| Compound | Method | Result | observed |
|---|---|---|---|
| spessartine garnet Mn₃Al₂Si₃O₁₂ | rev-vdW-DF2 | site-resolved spin magnetic moment of Mn 4.24 Bohr magnetons | - |
| zircon (ZrSiO₄) | r2SCAN+rVV10 | average volume per atom 10.9 Å³/atom | volume = 10.97 Å³/atom (diffraction) |